At the DFT-PBEsol level, MgVO3 (Cmcm) shows a volume of 13.9 Å³ per atom. Measurements on MgVO3 (Cmmm) find a volume of 13.88 Å³/atom (diffraction).
At the DFT-PBEsol level, Ca2GaTaO6 (I4/m) shows a static dielectric constant of 36.9. In the lab, Ca(Ga0.5Ta0.5)O3 (alloy, perovskite) shows a static permittivity of 25 (ceramic, microwave frequency).
According to DFT-PBEsol, rhombohedral CdNi2AgSc4 (No. 166) has a bulk modulus of 100 GPa.
According to DFT-HSE06, tetragonal MoZr2Hg (No. 123) has a density of states within about 0.2 eV of the Fermi level of 0.572 states/eV per atom and a mean Fermi velocity of 4.851 10⁵ m/s.
According to DFT-PBEsol, CaCuFeGe2 (I-4m2) (-1.2% biaxial strain in the (001) plane) (remark: not the ground state) has a calculated band gap of 0.00 eV.
According to PET-OMat-S (machine-learned potential), trigonal Ga4NP2Sb (No. 156) has an elastic constant C44 of 31.97 GPa, a Poisson's ratio (Hill average) of 0.303, a Vickers hardness (empirical estimate) of 4.608 GPa, a longitudinal speed of sound in a polycrystal of 4.729 km/s, a transverse speed of sound in a polycrystal of 2.514 km/s and an elastic Debye temperature of 305.6 K.
At the PBEsol+DMFT level, tetragonal AlWMo2 (No. 123) shows a largest lasting moment of a d shell in the paramagnet of 0.155 μB, a largest instantaneous moment of a d shell of 1.754 μB and a mass enhancement of the quasiparticles of 1.117.
According to GW (G0W0@r2SCAN), trigonal Zn4Pb4Se7Te (No. 156) (at the lattice parameters of Cd4Zn4Se7Te) has a calculated smallest direct gap of 0.792 eV.
According to SevenNet-l3i5 (machine-learned potential), ScInAlN3 (P3m1) has a shear modulus (Hill average) of 54.52 GPa, a Young's modulus (Hill average) of 145.7 GPa, an elastic constant C11 of 237.5 GPa, an elastic constant C12 of 116.7 GPa, an elastic constant C13 of 110.0 GPa and an elastic constant C33 of 194.0 GPa.
At the DFT-r2SCAN level, orthorhombic Mn2CaO5 (No. 59) (uniaxial [001] strain of +3%) shows a largest spin moment on one atom of 2.679 μB, an energy relative to the unstrained cell of 1.434 meV/atom and a uniaxial stress, positive in tension of 1.617 GPa.
At the PBEsol+SOC level, tetragonal Al3Cr (No. 139) shows a density of states within about 0.4 eV of the Fermi level of 0.462 states/eV per atom, a largest spin moment on one atom of 2.021 μB and a largest orbital moment on one atom, in size of 0.010 μB.
According to DFT-r2SCAN, trigonal Sn2TiO6 (No. 149) has a calculated band gap of 2.89 eV.
According to DFT-PBEsol, rhombohedral Cr3HfC2N2 (No. 166) (remark: not the ground state) has a formation energy of -0.38 eV per atom.
According to DFT-r2SCAN, KGdTe2 (R-3m) (+1.5% uniaxial strain along [1-100], other dimensions held) has a net magnetic moment of 1.75 μB per atom.
According to DFT-r2SCAN, orthorhombic PtSnSe4 (No. 74) has a formation energy of -0.45 eV per atom.
At the DFT-r2SCAN level, rhombohedral In3Ni8Ag (No. 160) ((10-10) in-plane biaxial strain of +1.5%) shows a density of states within about 0.4 eV of the Fermi level of 1.059 states/eV per atom, an energy relative to the unstrained cell of 3.391 meV/atom and a mean in-plane stress, positive in tension of 2.709 GPa.
According to rSCAN, cubic RuMg2H6 (No. 225) has a calculated band gap of 3.49 eV.
At the DFT-HSE06 level, β-Mn2V2O7 (C2/m) (-1.6% biaxial strain in the (001) plane) shows a volume of 12.6 Å³ per atom. As measured, unstrained Mn2V2O7 (C2/m) has a volume of 12.85 Å³/atom (diffraction).
According to DFT (LDA), CsFeSb (P4/nmm) has a density of states within about 0.2 eV of the Fermi level of 1.311 states/eV per atom and a largest spin moment on one atom of 1.893 μB.
At the rev-vdW-DF2 level, Hf3WS6Se2 (C2/m) shows a calculated band gap of 0.00 eV.
At the DFT-HSE06 level, KScBi2O6 (R3) (R3 order with 100% unlike pairs) shows a lattice constant a of 5.682 Å, a lattice constant c of 16.07 Å, a density of 6.632 g/cm³ and a mean distance to the nearest neighbour of 2.170 Å.
At the DFT-PBEsol level, monoclinic Cd5Mg2STe6 (No. 8) shows a calculated band gap of 0.87 eV.
According to DFT-r2SCAN, tetragonal tantalum phosphide (No. 109) (uniaxial [110] strain of +0.8%) has a lattice constant a of 3.335 Å, a lattice constant c of 11.37 Å, a density of 11.13 g/cm³, a mean distance to the nearest neighbour of 2.527 Å, a shortest distance from P to its first shell of neighbours of 2.527 Å and a longest distance from P to its first shell of neighbours of 2.548 Å. Experimentally, unstrained TaP (I41md) has a density of 11.1 g/cm³ (given as specific gravity). Experimentally, unstrained TaP (body-centered tetragonal, I41md) has a = 3.318, c = 11.347 Å.
According to HSE12s, orthorhombic Ga2In2Te3S (No. 65) (remark: doubtful: it includes the strain energy of another functional's geometry) has an energy relative to the Fmm2 order of 1.655 meV/atom.
According to DFT-HSE06, Cs3KRb2O6 (Imm2) has a lattice constant a of 6.300 Å, a lattice constant b of 12.72 Å, a lattice constant c of 7.311 Å, a density of 3.995 g/cm³, a mean distance to the nearest neighbour of 2.170 Å and a shortest distance from Rb to its first shell of neighbours of 2.817 Å.
According to DFT-r2SCAN, orthorhombic Al4NiRu3 (No. 65) has a longest distance from Ni to its first shell of neighbours of 3.001 Å.
At the r2SCAN+D3(BJ) level, monoclinic C4H10Se (No. 4) (under 2 GPa) (remark: without LO-TO splitting) shows a highest zone-center phonon frequency of 3155 cm⁻¹.
According to DFT-PBEsol, tetragonal Ag2LiPt5 (No. 139) ((001) in-plane biaxial strain of +3%) has a density of states within about 0.2 eV of the Fermi level of 0.655 states/eV per atom, an energy relative to the unstrained cell of 17.50 meV/atom and a mean in-plane stress, positive in tension of 6.036 GPa.
At the SOGGA level, orthorhombic PdSiTe (No. 29) shows a lowest optical phonon at the zone centre (negative if imaginary) of 85.26 cm⁻¹.
According to rVV10, monoclinic TaLuS4 (No. 10) has a shear modulus (Hill average) of 25.40 GPa, a Young's modulus (Hill average) of 62.49 GPa and a Poisson's ratio (Hill average) of 0.230.
According to SevenNet-l3i5 (machine-learned potential), tetragonal Pd2Ni2Fe7Mn3 (No. 99) has a volume of 11.7 Å³ per atom.
At the DFT (LDA) level, monoclinic Cd6S2Se3Te (No. 6) (remark: doubtful: it includes the strain energy of another functional's geometry) shows a formation energy of -0.52 eV per atom.